At the DFT (r2SCAN) level, Nb4Ta2AsP5 (Cm, no. 8) (uniaxial strain ∥ [010]: +1%) shows a strain energy of 1.040 meV per atom and an axial stress under uniaxial loading (tensile positive) of 2.197 GPa.

According to DFT (r2SCAN), an ultrathin sheet of ZrSn2S6 has an IP of 7.20 eV.

At the DFT (r2SCAN) level, Hf2SnBaO6 (Pmm2, no. 25) shows a volume of 14.3 Å³/atom.

According to DFT-PBEsol, Ag5LaBa2S6 (C2/m, no. 12) has a harmonic mean of the directional hole effective masses of 0.738 m_e.

According to TPSS, ordered Ta0.8Nb0.2C (I4/mmm, no. 139) (pressurized to 8 GPa) has a density of states N(E) averaged over approximately E_F ± 0.2 eV of 0.313 states/eV per atom.

At the LAK level, Ba2GaTaO6 (Fm-3m) shows a volume of 13.5 Å³/atom.

At the DFT-PBE level, BaSrHf2O6 (P4/mmm) shows an electron band mass of 0.49 m_e.

At the PW91 level, zinc-blende CdS (F-43m) shows an arithmetic mean of the Voigt and Reuss shear moduli of 17.05 GPa, an E_Hill of 46.40 GPa, an elastic stiffness coefficient c11 of 68.50 GPa, an elastic stiffness coefficient c12 of 49.15 GPa and an elastic stiffness coefficient c44 of 24.91 GPa. Measurements on CdS (P63mc) find a Young's modulus of 45 GPa. Measurements on CdS (hexagonal, P63mc) find a shear modulus of 15 GPa (293 K, polycrystal average from single-crystal data).

According to DFT-PBE, Al4PAs2Sb (Amm2, no. 38) (remark: doubtful: it includes the strain energy of another functional's geometry) has an energy per atom referenced to the Pmm2 atomic arrangement of 15.76 meV per atom.

At the PW91 level, InGaSb2 (P3m1) (-1.5% uniaxial strain along [0001]) shows a calculated energy gap of 0.00 eV. In the lab, unstrained Ga0.5In0.5Sb (alloy, F-43m) shows a band gap of 0.43 eV.

At the MACE-MPA-0 (machine-learned potential) level, beta-quartz silicon dioxide ((10-10) in-plane biaxial strain of -2%) shows a strain energy of 7.535 meV per atom and an average in-plane normal stress (+ tensile, − compressive) of -4.320 GPa.

According to DFT (LDA), GaIn2Sb3 (Imm2, no. 44) has a volume of 31.7 Å³/atom.

According to DFT-PBE, Ga2Ni6Y3 (Im-3m, no. 229) has an a of 8.891 angstrom.

At the DFT-PBEsol level, ordered Zr0.5Ti0.5Si (Pmn2_1, no. 31) (uniaxial strain ∥ [001]: -2%) shows a volume of 15.8 Å³/atom.

According to revPBE, cubic BTO (Pm-3m, no. 221) has a volume of 13.3 Å³/atom. As measured, BaTiO3 (Pm-3m) has a volume of 13.61 Å³/atom (diffraction).

At the DFT-PBE level, TiPbSr2O6 (P4mm, no. 99) shows an electron band mass of 0.32 m_e.

According to PET-OMat-S (machine-learned potential), Al3BN4 (P3m1, no. 156) (pressurized to 2 GPa) has a volume of 9.4 Å³/atom.

At the hybrid DFT (HSE06) level, VP2O7 (P2_1, no. 4) shows a magnetization M of 0.10 μB/atom.

According to rSCAN, Mn2LiNaO4 (Pmm2, no. 25) (remark: doubtful: it includes the strain energy of another functional's geometry) has an E_form of -2.13 eV atom⁻¹.

At the DFT-PBEsol level, Zn3SeTe2 (I-4m2, no. 119) (uniaxial strain ∥ [001]: +1.2%) shows a harmonic mean of the directional hole effective masses of 0.182 m_e, a strain energy of 0.508 meV per atom and an axial stress under uniaxial loading (tensile positive) of 0.532 GPa.

At the MS2 level, Sc2Se2Te (R3m) shows a harmonic mean of the directional hole effective masses of 0.470 m_e.

According to DFT (LDA), an ultrathin sheet of ordered In0.5Ga0.5Se (biaxially strained in plane by +4%) (remark: without LO-TO splitting) has a maximum zone-center phonon frequency (no LO-TO splitting) of 259 cm-1.

According to DFT-PBE, LuNbO4 (P-4m2) has a harmonic mean of the directional hole effective masses of 1.541 m_e.

At the DFT-PBE level, Li2Fe3TeO8 (P63mc) (at 3 GPa) shows an a of 5.867 angstrom, a lattice parameter c of 9.854 angstrom, a theoretical density of 4.941 g/cc, an average nearest-neighbor distance of 1.938 angstrom, a shortest O–neighbor distance in the first coordination shell of 1.832 angstrom and a maximum first-shell bond length around oxygen of 2.086 angstrom.

According to DFT-PBE, Ni3PtFe4 (C2/m, no. 12) ((001) in-plane biaxial strain of +2%) has a density of states N(E) averaged over approximately E_F ± 0.2 eV of 0.617 states/eV per atom, an electron spin polarization in an energy window around E_F of -45.68 % and a highest spin magnetic moment among all atomic sites of 2.704 Bohr magnetons.

At the DFT-PBE level, ZrSiC2 (P3m1, no. 156) shows a theoretical density of 4.420 g/cc, an average nearest-neighbor distance of 1.992 angstrom, an a of 3.342 angstrom and a Zr-site bond length averaged over the 4 nearest neighbours of 2.149 angstrom.

At the DFT (LDA) level, ordered Co2Ge0.5Si0.5 (P-6m2, no. 187) (remark: doubtful: it includes the strain energy of another functional's geometry) shows an E_form of -0.33 eV atom⁻¹.

At the DFT-PBE level, OsPAs (Pmn2_1, no. 31) (pressurized to 8 GPa) (remark: without LO-TO splitting) shows a maximum zone-center phonon frequency (no LO-TO splitting) of 491 cm-1.

According to r2SCAN0, HfZr2TiO8 (P-42m) has a calculated energy gap of 6.17 eV.

At the DFT-PBEsol level, a sheet of CdCl2 (+3% uniaxial strain in its plane, at right angles to a shortest lattice vector, other dimensions held) shows an average nearest-neighbor distance of 2.622 angstrom, an out-of-plane distance between the outermost atoms of 2.807 angstrom, a shortest Cl–neighbor distance in the first coordination shell of 2.622 angstrom and a maximum first-shell bond length around chlorine of 2.661 angstrom.

According to DFT (r2SCAN), HfSiC2 (P3m1) (remark: doubtful: it includes the strain energy of another functional's geometry) has an E_form of -0.24 eV atom⁻¹.

According to DFT (r2SCAN), magnesium silicide (Mg2Si) (Fm-3m, no. 225) has a volume of 21.1 Å³/atom. As measured, it has a volume of 21.34 Å³/atom (diffraction).